HfPd₉Ga₂ (P4/mmm, tetragonal), in the HfPd₉Sn₂ lattice
functional: PET-MAD-S 1.6 (machine-learned potential)
second-order elastic constant C44: 55.85 GPa
νH: 0.324
speed of sound (longitudinal, polycrystalline): 4.011 km s⁻¹
S-wave velocity of the polycrystalline material: 2.045 km s⁻¹
θD from elastic constants: 270.9 K

orthorhombic BaSiO₃, +1.2% biaxial strain parallel to (001)
functional: r²SCAN
calculated smallest direct gap: 5.393 eV

Co₄Ni (Immm, orthorhombic), +1% biaxial strain parallel to (100)
functional: GGA-PBEsol
remark: doubtful
ΔE vs. the undeformed cell: 2.864 meV per atom

P₂TeS₈ (C2/m, monoclinic)
functional: r2SCAN+D3(BJ)
mean atomic volume: 26.2 Å³/atom

Pt₅Cu (Amm2, orthorhombic)
functional: LDA
DOS near EF (about ±0.2 eV): 1.567 states/eV per atom

beta-brass (CuZn), -0.75% biaxial strain parallel to (111)
functional: LDA
mean atomic volume: 11.6 Å³/atom
experiment: unstrained CuZn (Pm-3m): volume = 12.77 Å³/atom (diffraction)

Ti₂CrN₃ (I4/mmm, tetragonal), -0.75% biaxial strain parallel to (001)
functional: LAK
magnetic moment: 0.34 Bohr magnetons per atom

Hf₄CO (I4₁md, tetragonal)
functional: SevenNet-0 (machine-learned potential)
mean atomic volume: 15.9 Å³/atom

Cd₆S₂Se₃Te (Cm, monoclinic)
functional: MACE-MPA-0 (machine-learned potential)
incompressibility: 41 GPa

FeCo₃Pt (P2₁/m, monoclinic), at 12 gigapascals
functional: r²SCAN
d_max from Co to its first coordination shell: 2.781 Å
relative volume change: -5.043 %

In₂AlN₃ (P3m1, trigonal), uniaxial strain ∥ [0001]: +1.5%
functional: GGA-PBEsol
mean atomic volume: 13.8 Å³/atom

rhombohedral Sb (R-3m), +1.5% shear strain between [11-20] and [0001]
functional: HSE06+D3(BJ)
calculated E_gap: 0.00 eV
experiment: unstrained Sb (amorphous): band gap = 0.1 eV

Hf₂N₂O (C2/m, monoclinic), +2% biaxial strain in (001), no Poisson relaxation
functional: r²SCAN
mean distance to the closest neighbouring atom: 2.132 Å
shortest center-to-vertex distance in the Hf coordination polyhedron: 2.062 Å
d_max from Hf to its first coordination shell: 2.431 Å

SrAsP (Pna2₁, orthorhombic)
functional: PET-OMAD-S (machine-learned potential)
formation energy from the elements: -0.64 eV per atom

Mg₃Nb₆O₁₁ (P3̄m1, trigonal), -0.75% biaxial strain parallel to (101̄0)
functional: HSE
calculated E_gap: 1.18 eV

MnNi₅Al (P4/mmm, tetragonal)
functional: PET-OMat-S (machine-learned potential)
remark: not the ground state
incompressibility: 139 GPa

Pb3HgTe4 (P-1), P-1 order
functional: GFN1-xTB (tight binding)
remark: doubtful
θD from elastic constants: 224.3 K

CaBeSbH (P3m1)
functional: r²SCAN
incompressibility: 56 GPa

HfPtSe₂Te₂ (P3m1, trigonal), in the TiPtSe₂Te₂ lattice
functional: TM
DOS near EF (about ±0.2 eV): 0.189 states/eV per atom

CoRu₂Sb (Fm3̄m, cubic), +1% biaxial strain parallel to (111)
functional: r2SCAN+rVV10
DOS near EF (about ±0.2 eV): 0.884 states/eV per atom
average Fermi velocity: 2.624 10⁵ m/s
spin polarisation in the vicinity of the Fermi level: -14.68 %
max. atomic spin moment ms: 1.977 μ_B
local orbital moment on the most magnetic species: 0.099 μ_B
ΔE vs. the undeformed cell: 3.708 meV per atom

SiSe2 (P21/c), -3% uniaxial strain along [010]
functional: r²SCAN
ΔE vs. the undeformed cell: 1.628 meV per atom
applied uniaxial stress (σ > 0 for tension): -0.655 GPa

RuF₂I₂ (Cmmm, orthorhombic)
functional: r2SCAN+rVV10
formation energy from the elements: -1.23 eV per atom

TiBr₂I₂ (Cmmm, orthorhombic), +5.4% [001]/[100] shear strain
functional: SCAN
remark: doubtful
CBM effective mass: 0.63 m₀

C₁₂H₁₂Se₄ (C2/m, monoclinic), at 4.5 gigapascals
functional: r2SCAN+D3(BJ)
mean atomic volume: 9.7 Å³/atom

Zr12Al5GaN6 (P-62m)
functional: r²SCAN
mean atomic volume: 16.4 Å³/atom

Ag₃Ge (Pm3̄m, cubic)
functional: HSE
DOS near EF (about ±0.4 eV): 0.273 states/eV per atom

CuCd₂AlTe₄ (I4̄2m, tetragonal)
functional: MACE-MPA-0+D3(BJ) (machine-learned potential)
remark: without LO-TO splitting
highest phonon wavenumber at q = 0 (without LO–TO splitting): 284 cm⁻¹

Sr₂HfNbS₆ (P4/mmm, tetragonal)
functional: MN15-L
DOS near EF (about ±0.2 eV): 0.224 states/eV per atom

V₂CrS₄Se₂ (P3m1, trigonal)
functional: rev-vdW-DF2
a-axis length: 3.169 Å
c: 18.70 Å
crystal density: 4.492 g/cc
mean distance to the closest neighbouring atom: 2.374 Å
shortest center-to-vertex distance in the Se coordination polyhedron: 2.416 Å
d_max from Se to its first coordination shell: 2.418 Å

ZrS2, sheet
functional: GGA-PBEsol
mean 2D Young's modulus: 75.77 N/m

MnCoNi₂Al₄ (P4/mmm, tetragonal)
functional: PBEsol+SOC
DOS near EF (about ±0.2 eV): 0.643 states/eV per atom

Mg₃Cu₄Al (I4/mmm, tetragonal)
functional: HSE
mean atomic volume: 15.0 Å³/atom